DFT results

PBE0 predicts that a (100)-oriented surface of orthorhombic In3P2As (Imm2, no. 44) (film 8.4 angstroms in thickness) has a calculated minimum direct band gap of 2.484 eV.
DFT (PBE) predicts that trigonal In2AlP3 (P3m1, no. 156) has a calculated minimum direct band gap of 1.073 eV.
DFT (PBE) predicts that YbH2 (Pnma) has a calculated minimum direct band gap of 0.322 eV.
HSEsol gives a (001)-oriented surface of cubic SnOS (P213, no. 198) (film 11.5 angstroms in thickness) a calculated minimum direct band gap of 1.994 eV.
r2SCAN meta-GGA gives a (11-20)-oriented surface of trigonal LaYO3 (P3m1, no. 156) (film 7.6 angstroms in thickness) a calculated minimum direct band gap of 3.630 eV.
HSE06@PBE predicts that a (010)-oriented surface of monoclinic Cd3ZnSe2Te2 (Cm, no. 8) (film 8.9 angstroms in thickness) has a calculated minimum direct band gap of 2.091 eV.
PBE+D2 predicts that trigonal Al3NP2 (P3m1, no. 156) (remark: doubtful: the gap is so narrow that the bands may be crossed or inverted) has a calculated minimum direct band gap of 0.079 eV.
DFT-LDA gives a (100)-oriented surface of tetragonal Sr2MgWO6 (I4/m, no. 87) (film 8.3 angstroms in thickness) a calculated minimum direct band gap of 1.683 eV. In experiments on bulk Sr2MgWO6 (I4/m), the band gap is 3.6 eV (powder, diffuse reflectance).